DFT results

According to optB88-vdW//r²SCAN+rVV10, the reaction Ru(EtCp)2 → C14H17Ru* + H* (by C-H scission; Ru(EtCp)2 = bis(ethylcyclopentadienyl)ruthenium) at a full inhibitor layer of 1,2-ethanedithiol (bound by ethanedithiol → C2H5S2* + ½ H2; 3.2 per nm²) on clean Ru(0001) (1.57 nm² supercell) (remark: not checked against measurements; other bonds change too; the inhibitors move aside, over an unknown barrier) has a reaction energy to the adsorbed products, relative to the separated reactants of -0.03 eV. At the r2SCAN level, Cu2MgY2 (space group P4/mbm, tetragonal) shows an a-axis length of 7.644 Å and a c lattice constant of 3.692 Å. Measurements on it find a = 7.627, c = 3.741 Å (diffraction). According to r²SCAN + T-matrix and Boltzmann transport, V_Si in 3C-silicon carbide (space group F-43m, cubic) (defect charge +2, concentration 1e20 cm⁻³, carrier-phonon scattering not included) (remark: this method missed its lab check on dopants that give free carriers; the defect's scattering is probably a little low; may not be converged in the phonon mesh; the change in the bonds probably reaches beyond the atoms calculated; rough, as its electronic state depends on the k-points; a lower structure may have been missed; this charge state may not be the stable one) has a decrease in the lattice contribution to the thermal conductivity at room temperature of 63 % and an additional thermal resistivity at room temperature of 3.3 m K/kW. According to HSE06 on r²SCAN geometries, an O atom (neighbours Zn at 1.94 Å (which has 4 O), Zn at 1.99 Å (4 O), Zn at 2.00 Å (4 O), Ga at 2.09 Å (5 O); 2.42 Å from the defect) at interstitial H (charge 0; as H on metal; nearest metals Zn at 1.7 Å, Zn at 1.7 Å, Zn at 2.4 Å, Ga at 3.0 Å and Ga at 3.3 Å) in gallium zinc oxide (amorphous, 1 Ga per 5 Zn) (remark: a learned potential made the glass; this form is never the stable one in HSE06) has an A_iso(¹⁷O) of -21.4 MHz, a smallest-magnitude principal component of the oxygen-17 hyperfine interaction of 0.0 MHz, an oxygen-17 principal hyperfine parameter A of intermediate magnitude of -0.2 MHz and a largest-magnitude principal value of the ¹⁷O hyperfine tensor of -64.0 MHz. According to optB88-vdW//rev-vdW-DF2, N(CH3)2 adlayer on Si-terminated NbSi2(10-12) (surface cell area 1.53 nm²) (remark: not checked against measurements; the surface itself rearranges; a forced packing, past saturation; may be far too high, as forms that rebuild the surface were set aside) has an average formation energy per adsorbate at a coverage of 7.8 nm⁻², relative to gas-phase CH4, NH3 and H2 of 2.63 eV. According to LC-ωPBE-D3(BJ)/SMD//B3LYP-D4, hydrolytic Si–N scission mediated by aqueous H3PO4 in a Si(NH2)F2-NHSiH3 cluster representing silicon nitride (3 additional explicit water molecules, 1 M etchant, associative mechanism) (remark: this method missed its lab check; the change with temperature is unreliable; probably overstates the barrier, as another protonated group would leave first; ωB97M-V's Si-N barriers are far below those from measured etch rates) has a log10(k_Eyring/s⁻¹) per bond at 80 °C with 1 mol/L etchant of 3.1 and a log10(k_Eyring/s⁻¹) per bond at 160 °C with 1 mol/L etchant of 4.7. At the ωB97M-V/C-PCM//B3LYP-D4 level, the aqueous cleavage of the Si-O bond of Si(OH)2-O in the ring Si(OH)2O(SiH2O) (a cluster model of strained SiO2) by HF with H3O⁺ (associative mechanism, 3 additional explicit waters, preformed etchant complex at 1 mol/L) (remark: this method missed its lab check; the change with temperature is unreliable) shows a common logarithm of the transition-state theory (TST) rate per bond per second with 1 molar pre-associated etchant at 80 °C of 5.6. According to LAK on r²SCAN geometries, an O atom (bonded to 3 In and 1 Ga; 3.09 Å from the defect) at an O vacancy (charge 0; the missing O was bonded to 2 In and 2 Ga; nearest metals In at 1.9 Å, Ga at 2.2 Å, In at 2.3 Å, Ga at 2.4 Å and In at 2.9 Å) in amorphous indium gallium zinc oxide with an atomic ratio of In:Ga:Zn = 3:2:1 (remark: such values missed their lab check; a learned potential made the glass) has an electric quadrupole coupling constant C_Q of the O-17 nucleus of 2.04 MHz. According to B2GP-PLYP-D3(BJ)//ωB97X-D3(BJ), Cl⁻ production by DEA to gas-phase CuCl(C2H4) with Cu(C2H4) as the neutral fragment (remark: not checked against measurements) has an Eth (thermochemical, 0 K) of 1.68 eV. According to r²SCAN-D4//PBE0-D3(BJ), gaseous TaCl5 (10 Pa in 100 Pa of N2) (remark: not checked against measurements) has a log10 of the equilibrium fraction of formula units present as monomers at 100 °C of 0.0, a log10 of the equilibrium fraction of formula units present as monomers at 200 °C of 0.0, a log10 of the equilibrium fraction of formula units present as monomers at 300 °C of 0.0 and a log10 of the equilibrium fraction of formula units present as monomers at 400 °C of 0.0. According to r²SCAN ΔSCF on r²SCAN+rVV10 geometries, an F atom (bonded to C; one of 3 alike) of intact adsorbed CF3COOH on bare Rh(111) (coverage 1.01 per nm²) (remark: its lab check passed, but had no case like this) has a F 1s core-electron binding energy (CEBE) from EF on a scale anchored to one measured line of 687.03 eV. At the TASK on r²SCAN geometries level, 4H-SiC (P63mc) with B on 6.25% of the Si sites (3.0×10²¹ cm⁻³) (periodic array of neutral dopants, site beside 4 C (hexagonal), at the undoped r2SCAN lattice, site symmetry 3m, no spin-orbit coupling) (remark: not checked against measurements; another form is close in energy, and other methods may prefer it) shows an EV − EF (undoped host with the same number of holes in jellium) of 0.345 eV.